Calculated properties

With hybrid DFT (HSE06), we obtain for CuNi(CN)₄ (Cmcm) a theoretical least direct gap of 3.86 eV. Experiment gives CuNi(CN)4 (Cmcm) a band gap of 2.7 eV (powder, diffuse reflectance edge).
With r²SCAN+rVV10, we obtain for Hf₃B₄ (Immm) an energy of formation of -0.9 eV per atom.
With DFT (r2SCAN), we obtain for FeGa (P4/mmm) a volume of 13 Å³ per atom. Measurements on FeGa (R-3m) find a volume of 13.33 Å³/atom (diffraction).
With the study of a defect (r²SCAN+rVV10, against HSE06's band edges), we obtain for the Sn_Se defect in HgZn₂Se₃ (Cc) a defect's formation energy in mid-gap, under the growth that favours it of 1.84 eV and a defect's formation energy in mid-gap on its cheapest site, under the growth that favours it of 1.84 eV.